Simulation summary

- HfZrNb₂Ga₂ intermetallic (P4/nmm): LDA DOS within ~0.4 eV of EF 0.776 states/eV per atom
- Ca₄FeNi₂C₅ (calcium iron nickel carbide) (C2/m), -3% biaxial strain parallel to (001): HSE06 (remark: not the ground state; doubtful: the run may have ended in a false, metastable or unconverged electronic or spin state) DOS within ~0.4 eV of EF 0.166 states/eV per atom, spin polarisation in the vicinity of the Fermi level -14.68 %, largest single-site spin moment (m_max) 2.925 μ_B, strain-induced change in total energy 28.41 meV per atom, average in-plane stress (tensile positive) -3.625 GPa
- SiCl₃ (R3̄), external pressure of 1.5 GPa: HSEsol strong-absorption onset (α = 10 μm⁻¹) 6.374 eV, reflectivity at 589 nm 7.948 %, refractive index at 589 nm 1.785, imaginary part of the refractive index at 589 nm 0.000, refractive index at 193 nm 2.448, imaginary part of the refractive index at 193 nm 0.200
- Ag₂B (silver boride) (P6₃/mmc): PBEsol lowest optical phonon frequency at Γ (imaginary shown as negative) 60.70 cm-1
- Ba₂GaAgO₄ (barium gallium silver oxide) (P4/mmm), lattice fixed to that of Ba₂ScAgO₄: r2SCAN bulk elastic modulus 64 GPa
- BiNbO₄ (bismuth niobium oxide) (I4₁/a): TASK computed VBM–CBM gap 3.83 eV [lab value: BiNbO4 (phase not stated): band gap = 3.5 eV]
- B₄AlP₃Sb₂ (Imm2): SG4 DOS within ~0.2 eV of EF 0.169 states/eV per atom
- hexaiodobenzene (C₆I₆): r²SCAN+D3(BJ) electron effective mass 0.65 m₀
- ScMn₂ intermetallic (Fd3̄m): PBEsol (remark: doubtful) largest single-site spin moment (m_max) 0.189 μ_B
- PbH₃BrClF (Pnma): r²SCAN+rVV10 volume per atom 20.5 Å³ per atom
- Bi₃Sb₂Te₂ (C2/m): BEEF-vdW ΔEf -0.04 eV/atom
- Cd₄HgSTe₄ (R3m): LDA ΔEf -0.35 eV/atom
- Cs₂Tl₃I₂Br₃ (C2/m): PBEsol ΔEf -1.20 eV/atom
- B8 MgTe: LDA volume per atom 25.5 Å³ per atom [lab value: MgTe (P63mc): volume = 32.42 Å³/atom (diffraction)]
- CdHgZn₂S₄ (cadmium mercury zinc sulfide) (P1): HSE06 density 5.229 g/cm^3, mean NN distance 2.400 Å, lattice parameter along the a axis 6.929 Å, lattice constant b 6.944 Å, cell parameter along the c axis 8.012 Å
- InGaSSe, 2D sheet, biaxial strain ε∥ = -0.75%: PBEsol electron affinity χ 3.62 eV